B20 iron monosilicide by HSEsol (remark: doubtful: the step to a band edge, which was taken from another method's bands, may not hold here) => calculated energy band gap 1.4 eV [measured: band gap 0.07 eV (cubic B20, single crystal, infrared reflectivity)]
Al3Ga2P4As(010) surface (space group #8), 7.8-Å-thick slab by PET-MAD-S 1.6 (machine-learned potential) => specific surface energy 0.9 J/m²